Calculated properties

DFT-PBEsol gives Hf₆CN (P312, trigonal) a formation energy from the elements of -0.76 eV per atom. DFT-PBEsol predicts that SrMg₂P₂ (I4/mmm, tetragonal) has a volume per atom of 22.0 Å³ per atom. rev-vdW-DF2 predicts that Sn2ZnCdTe4 (P3m1) (2 + 2 superlattice) has a formation energy from the elements of -0.19 eV per atom. DFT-PBEsol gives Mo3MnIn2C2 (P3m1) a volume per atom of 13.8 Å³ per atom. MS1 gives HfTiAs (Cmm2, orthorhombic) (superlattice, 2/2 stacking) (remark: doubtful: it includes the strain energy of another functional's geometry) a formation energy from the elements of -0.80 eV per atom. Experimentally, BaZrO3 (Pm-3m) has a band gap of 4.97 eV (powder, 295 K, diffuse reflectance). HSEsol gives cubic BaZrO₃ (Pm-3m, cubic) a theoretical Eg of 4.61 eV. DFT-HSE06 gives Ti₂Al₃Pt₃ (R-3m, rhombohedral) (superlattice, 2/2 stacking) a volume per atom of 15.1 Å³ per atom. r²SCAN+rVV10 gives omega-phase Ti an electronic DOS in a window of about ±0.4 eV centered on the Fermi energy of 1.029 states/eV per atom. r²SCAN+D3(BJ) gives BiSeI (P6₃mc, hexagonal) a mh* (harmonic average over directions) of 1.134 m₀, a Voigt–Reuss–Hill shear modulus of 11.47 GPa, a Young's modulus (Voigt–Reuss–Hill average) of 29.20 GPa, an elastic stiffness coefficient c11 of 53.23 GPa, an elastic stiffness coefficient c12 of 19.86 GPa and an elastic stiffness coefficient c13 of 10.07 GPa. DFT-PBEsol gives W₂Pd₄CdAu (R-3m, rhombohedral) (superlattice, 1/1 stacking) an electronic DOS in a window of about ±0.4 eV centered on the Fermi energy of 0.736 states/eV per atom. TM gives Rh₄Cu (I4/mmm, tetragonal) (remark: doubtful: it includes the strain energy of another functional's geometry) a formation energy from the elements of 0.04 eV per atom. SevenNet-0 (machine-learned potential) predicts that AgAuCu₂Co₂Sn₂ (Pmmm, orthorhombic) (superlattice, 1/1 stacking) has a volume per atom of 15.5 Å³ per atom. DFT-HSE06 gives Si₄N₄SO (Cm, monoclinic) a calculated density of 2.887 g/cc, a mean nearest-neighbour distance of 1.733 Å, a cell parameter a of 5.459 Å, a unit-cell parameter b of 9.444 Å, a lattice constant c of 4.829 Å and a conventional unit-cell parameter β of 90.71 degrees. r²SCAN+D3(BJ) predicts that Y2SnGe (C2/m) (4 + 4 superlattice) has an electronic DOS in a window of about ±0.4 eV centered on the Fermi energy of 0.486 states/eV per atom. Experimentally, TaN (hexagonal) has a formation enthalpy of -251 kJ/mol (298 K). WC predicts that TaN (P6₃/mmc, hexagonal) (remark: doubtful: it includes the strain energy of another functional's geometry) has a formation energy from the elements of -1.25 eV per atom. DFT-PBEsol predicts that MoTeSeF (P2/m, monoclinic) (superlattice, 1/1 stacking) (remark: doubtful: the cells may differ in a second way, such as a distortion that only some of them made, so their differences needn't come from the stated change) has a formation energy from the elements of -0.71 eV per atom.